Computed values

When Sc8AsP3S4 [R-3m] is calculated with r²SCAN, the average DOS within approximately ±0.4 eV of the Fermi level is 0.367 states/eV per atom.
When vacancy-ordered double perovskite Br6Rb2Se is calculated with PBEsol+D3 (remark: doubtful), the hole effective mass m_h* harmonically averaged over directions is 1.198 m0.
When MgPb2SeTe2 [I4/mmm] is calculated with PET-OMat-S (machine-learned potential) (remark: without LO-TO splitting), the ω_max(Γ) is 258 1/cm.
In experiments on C20H12N4S4 (C2/c), the volume is 11.37 Å³/atom (293 K, diffraction). We ran PET-MAD-S 1.6+D3(BJ) (machine-learned potential) on C20H12N4S4 [C2/c] and found that its cell volume per atom is 11 Å³/atom.
When PbSnMg2Se4 [R3m] is calculated with GGA-PBEsol (remark: doubtful: the gap is so narrow that the bands may be inverted), the electron effective mass is 0.26 m0.
In experiments on MnO (Fm-3m) at ambient pressure, the ordered moment is 4.79 μB (for Mn). We ran HSE on manganese monoxide [Cm] (at 6 GPa) and found that its maximum site-projected spin moment is 4.419 μB.
We ran RPA@r2SCAN on GaB5N4P2 [P-6m2] and found that its formation energy is 0.1 eV per atom.
We ran optB88-vdW on Co3CuTaTi [R3m] and found that its average DOS within approximately ±0.2 eV of the Fermi level is 1.244 states/eV per atom.